[vdW-DF-C09] ordered PtGe0.5Si0.5, slab model of the (001) surface, roughly 11 angstroms thick, using the ordered phase's crystallographic axes: work function = 4.7 eV
[PBE+D3(BJ)] AuLiTe4 (P2/c), (010) surface, 13.1 Å film (remark: doubtful: it includes the strain energy of another functional's geometry): surface energy = 0.6 J/m²
[PBEsol] half-Heusler CoZrSb: volume = 18 Å³ per atom
[PBEsol] iridium oxide IrO2 (#136), F_{O}, site fraction 1/16: lattice constant a = 4.503 Å, lattice constant c = 3.173 Å, mean distance from the doped site to its 3 nearest neighbours = 2.075 Å, change in volume per atom = 1.081 %
[optB88-vdW] SiSSe (#156), freestanding sheet, 2L (remark: doubtful): ionization potential = 6.2 eV
[PBEsol] SnGeTi2O8 (#143): energy of formation = -2.3 eV per atom
[PBEsol] tetragonal YC2 (I4/mmm), neutral Y vacancy, 24-atom cell: density of states within about 0.4 eV of the Fermi level = 0.209 states/eV per atom
[r2SCAN] Au5CuSn6 intermetallic (#164), Va_{Sn}^0 (site 1 of 3), 36-atom supercell: density of states within about 0.4 eV of the Fermi level = 0.341 states/eV per atom
[PBE+D3(BJ)] MoPI (#186), freestanding sheet, 4L: density of states within about 0.2 eV of the Fermi level = 0.357 states/eV per atom
[PBE] ZrTiSi2 (Pmn21), (010) surface, 13.5 Å film: mean distance to the nearest neighbour = 2.523 Å, distance between the film's outermost nuclei = 11.97 Å, shortest distance between two atoms = 2.417 Å
[PBE] (100)-oriented trirutile MgSb2O6 surface, 7.0 Å thick layer: calculated smallest direct gap = 1.948 eV [experiment: bulk MgSb2O6 (P42/mnm): optical gap = 4.05 eV (the middle of three measurements from 3.86 to 4.3 eV, at an unstated temperature)]
[LDA] Ag5NiSn2 (Pmm2): energy of formation = 0.0 eV per atom